First-principles data

We ran HSE06 hybrid DFT on Pb4GeTe5 in No. 166 and found that its theoretical lowest direct bandgap is 0.97 eV.
When niobium silver carbide (Nb2AgC) in No. 194 is calculated with r2SCAN meta-GGA, the magnetic moment is 0.00 Bohr magnetons per atom.
We ran r2SCAN+rVV10 on RbOCN in No. 40 and found that its cell volume per atom is 17.5 Å³ per atom.
When NiI in P-3m1 is calculated with r2SCAN meta-GGA, the cell volume per atom is 25.5 Å³ per atom.
When LiSrBi in P4/nmm is calculated with HSE06 hybrid DFT, the theoretical E_g is 1.19 eV.
When Y-124 (Ba2YCu4O8) is calculated with r2SCAN meta-GGA, the magnetic moment is 0.00 Bohr magnetons per atom.
When CaBe2AsP in No. 156 is calculated with r2SCAN meta-GGA, the heat of formation is -0.80 eV/atom.
We ran r2SCAN meta-GGA on Ba3Sr6Pd in P-1 and found that its D_calc is 3.18 g cm⁻³, its cohesion energy is 2.26 eV/atom and its Fermi-level density of states is 0.65 per eV per atom.
We ran r2SCAN+rVV10 on Tl2SrGeS4 in No. 9 (spin-paired calculation) and found that its D_calc is 5.48 g cm⁻³ and its cohesion energy is 3.82 eV/atom.
We ran r2SCAN meta-GGA on SrPbKr2F6 in Fm-3m and found that its D_calc is 5.04 g cm⁻³ and its cohesion energy is 3.29 eV/atom.
When KBrO3 in No. 160 is calculated with diffusion Monte Carlo on cohesion (with LDA's fixed nodes), the E_coh (DMC) is 2.71 eV/atom.
When lead oxide (PbO) in No. 72 is calculated with HSE06 hybrid DFT, the theoretical lowest direct bandgap is 3.15 eV. Experiment gives PbO (P4/nmm) a smallest direct gap of 2.84 eV (300 K, optical absorption).
When HfTaTeI7 in No. 3 is calculated with HSE06 hybrid DFT, the theoretical lowest direct bandgap is 0.77 eV.
When thallium zinc chloride (Tl2ZnCl4) in No. 121 is calculated with an optimally tuned hybrid with spin-orbit coupling, the theoretical E_g is 3.86 eV.
We ran r2SCAN meta-GGA on orthorhombic BaCu2Se2 and found that its electronic part of the relative permittivity at the r²SCAN level is 9.00.
When AuCd in P2221 is calculated with r2SCAN meta-GGA, the magnetic moment is 0.00 Bohr magnetons per atom.